Compound, Symmetry, System, Functional, Remark, Theoretical band gap [eV], measured
Ho2CN2O2, #164, 10 GPa, CAM-B3LYP, -, 8.07, -
Tl2SiS3, C2/m, on the lattice of Cs2SiS3, SG4, -, 2.48, unstrained Tl2SiS3 (P-1): band gap = 2.6 eV
C16H10O4S10, #2, 2 GPa, HSE06+D3(BJ), -, 1.27, -
SnTiZrS6, #148, ordered R-3 structure with 0% unlike-atom pairs, Hartree-Fock, -, 7.77, -
Cu4Mg2CaSr, #123, +2% axial strain in the [100] direction, DFT (LDA), -, 0.00, -
C10H12Br2CuN4O2, P-1, -, DFT (LDA), -, 0.24, -
CuCaO2, #65, 4 GPa, PBEsol+DMFT, -, 1.28, CuCaO2 (P4/mmm) at ambient pressure: band gap = 1.5 eV
InSbO4, #63, -, DFT-r2SCAN, -, 1.45, -
Ti3VS4Te4, #156, -, DFT-HSE06, -, 0.00, -
CdIr7, #225, in the Ir7Ga lattice, DFT-HSE06, -, 0.00, -
ZnO2, I41/amd, -, DFT-HSE06, -, 0.00, "ZnO2 (Pa-3): band gap = 4.6 eV (nanostructure, optical absorption)"
HfTiGe2O8, I-4, +1.6% biaxial strain in the (001) plane, DD-PBE0, -, 4.04, -
Ba2Ag4Sn3Bi, P-4m2, -, DFT-HSE06, -, 0.00, -
Ti4CaSrO10, #1, -3% biaxial strain parallel to (100), MS-PBEl, -, 3.34, -
C10H8Br2F2Sb2Ni, P-1, on the lattice of C10H8Br2F2Sb2Pt, DFT-HSE06, doubtful, 0.93, -
Al2Ni4Ir2C, #123, in the Ir2Ni4In2C lattice, DFT-PBEsol, -, 0.00, -